{"formula": "tetragonal RuRh₂CoAl₄", "sg": "P4mm, #99", "case": "(110) slab, 4.2 Å film", "xc": "r²SCAN", "density of electronic states g(E) within roughly 0.2 eV on either side of the Fermi level [states/eV per atom]": 0.798}
{"formula": "2H-SiC", "sg": "P63mc", "case": "N substituting for C, under +1.5% of biaxial strain in the (0001) plane, 1 in 18", "xc": "GGA-PBE", "unit-cell edge length a [Å]": 3.136, "lattice constant c [Å]": 5.047, "average distance from the dopant site to its 4 nearest neighbors [Å]": 1.940, "relative change in volume per atom [%]": -0.500}
{"formula": "hexagonal TiMoS₄", "sg": "P6̄m2, #187", "xc": "LDA", "remark": "doubtful", "density of electronic states g(E) within roughly 0.4 eV on either side of the Fermi level [states/eV per atom]": 0.229}
{"formula": "trigonal Al₄Se₃S", "sg": "P3m1, #156", "xc": "PBE+D3(BJ)", "computed width of the largest electronic gap close to EF [eV]": 1.236, "computed E_gap (HOMO-LUMO) [eV]": 1.236}
{"formula": "cubic W", "sg": "Im3̄m, #229", "case": "(311) slab, 3.8 Å film", "xc": "GGA-PBE", "E_vac − EF [eV]": 4.0, "experiment": "work function = 4.46 eV ((311) face)"}
{"formula": "fluorite-type LaH2", "sg": "Fm-3m", "xc": "revPBE+D3(BJ)", "formation energy [eV/atom]": -0.6, "experiment": "formation enthalpy = -210 kJ/mol, or -0.726 eV/atom"}
{"formula": "monoclinic TiMo₆", "sg": "C2/m, #12", "xc": "GGA-PBE", "density of electronic states g(E) within roughly 0.2 eV on either side of the Fermi level [states/eV per atom]": 0.610}
{"formula": "tetragonal Al₂BP₃", "sg": "I4̄m2, #119", "case": "neutral Pᵢ defect, 30-atom cell, from the pure elements", "xc": "GGA-PBE", "remark": "doubtful: it includes the strain energy of another functional's geometry", "formation enthalpy [eV]": 0.8}
{"formula": "rock salt RbH", "case": "(110) slab, 4.2 Å film", "xc": "TPSS", "remark": "doubtful: it includes the strain energy of another functional's geometry", "γ_surf [J m-2]": 0.2}
{"formula": "tetragonal Cu₂S", "sg": "P4₃2₁2, #96", "xc": "HSE", "computed min. direct gap [eV]": 1.934, "experiment": "Cu2S (monoclinic low chalcocite, P21/c): smallest direct gap = 1.28 eV (nanostructure, film, UV-visible reflectance)"}
{"formula": "rhombohedral BiInSe₂Te", "sg": "R3m, #160", "case": "atomically thin sheet, 1 layer", "xc": "PBE+D3(BJ)", "remark": "doubtful", "electron affinity χ [eV]": 4.8}
{"formula": "tetragonal SrAgNiAs₂", "sg": "I4̄m2, #119", "xc": "GGA-PBE", "density of electronic states g(E) within roughly 0.2 eV on either side of the Fermi level [states/eV per atom]": 0.372}
{"formula": "monoclinic CSi₅", "sg": "C2/m, #12", "xc": "GFN1-xTB (tight binding)", "density of electronic states g(E) within roughly 0.4 eV on either side of the Fermi level [states/eV per atom]": 0.185}
{"formula": "B2 MgAu", "xc": "r²SCAN", "V/N [Å³/atom]": 17, "experiment": "volume = 17.31 Å³/atom (diffraction)"}
{"formula": "gamma-CuI", "sg": "F-43m", "xc": "GGA-PBEsol", "unit-cell edge length a [Å]": 5.935, "experiment": "a = 6.059 Å (marshite)"}
{"formula": "orthorhombic Cd₄Hg₄SSeTe₆", "sg": "Pmm2, #25", "xc": "GGA-PBE", "V/N [Å³/atom]": 35}